ordered Mg$_{0.75}$Zn$_{0.25}$O (I4/mmm, tetragonal) (+1.2% biaxial strain in the (001) plane) was studied in PBEsol, where its volume equals 9.6 Å³/atom.
Within rSCAN, YAlN$_2$ (P3m1, trigonal) is found to have a computed minimum direct energy gap of 2.929 eV.
ordered Mg$_{0.25}$Zn$_{0.75}$O (P$\bar{4}$3m, cubic) was studied in PBE, where its volume equals 12.3 Å³/atom.
ZnSiN$_2$ (P3m1, trigonal) (+2% biaxial strain in the (10-10) plane, other dimensions held) was studied in PBEsol, where its effective mass of electrons equals 0.21 m_e.
rock-salt BaS (Fm$\bar{3}$m, cubic) (+1.5% biaxial strain in the (111) plane, other dimensions held) was studied in r2SCAN, where its orientationally averaged effective hole mass (harmonic average) equals 0.639 m_e, its E(ε) − E(0) equals 4.258 meV/atom and its average in-plane stress (tensile positive) equals 1.455 GPa.
hexagonal Na$_3$Sb (P6$_3$/mmc, hexagonal) (+2% biaxial strain in the (0001) plane) was studied in PBEsol, where its lowest zone-center optical phonon frequency (negative if imaginary) equals 43.87 cm⁻¹.
NiAl (P4/mmm, tetragonal) (on the lattice of TiAl) was studied in PBEsol, where its electronic density of states near the Fermi level (within about 0.2 eV) equals 0.660 states/eV per atom, its mean magnitude of the group velocity on the Fermi surface equals 4.607 10⁵ m/s and its largest local magnetic moment (spin contribution) equals 0.000 μB.
Experiment gives BeO (wurtzite, P63mc) at ambient pressure a band gap of 10.6 eV. wurtzite BeO (P6$_3$mc, hexagonal) (at 10 GPa) was studied in GW (G₀W₀@PBE), where its computed minimum direct energy gap equals 10.91 eV.
Within PBEsol, TiIrAl$_2$ (I$\bar{4}$m2, tetragonal) is found to have a compression modulus of 175 GPa.
Cd3HgS4 (P-43m) was studied in PET-OMAD-S (machine-learned potential), where its volume equals 24.9 Å³/atom.
Measurements on Nb (Im-3m) find a volume of 17.98 Å³/atom (diffraction). bcc Nb was studied in PBEsol, where its volume equals 17.5 Å³/atom.
Within PBEsol, Ca3SbCl3 (Pm-3m) (remark: without LO-TO splitting) is found to have a maximum zone-center phonon frequency (no LO-TO splitting) of 262 cm⁻¹.
Within r2SCAN, rock-salt ScSe (+1.5% uniaxial strain along [110], other dimensions held) is found to have an electronic density of states near the Fermi level (within about 0.2 eV) of 0.616 states/eV per atom, a mean magnitude of the group velocity on the Fermi surface of 6.475 10⁵ m/s, a direction-averaged Drude plasma frequency of 5.898 eV, a ρ$_{0λ}$ averaged over transport directions of 9.762 10⁻¹⁶ Ω m², an E(ε) − E(0) of 2.136 meV/atom and a uniaxial stress σ (positive in tension) of 2.135 GPa.
Ti2Ga (P63/mmc) (-1.5% biaxial strain in the (0001) plane) was studied in PBEsol, where its out-of-plane strain ε$_⊥$ for the (0001) orientation equals 0.862 %.
NbCoCuAl (P4mm, tetragonal) was studied in PBEsol, where its Debye temperature from elastic constants equals 471.2 K.
ordered Li$_2$Se$_{0.5}$S$_{0.5}$ (R$\bar{3}$m, rhombohedral) (2 + 2 superlattice) was studied in r2SCAN, where its volume equals 16.6 Å³/atom.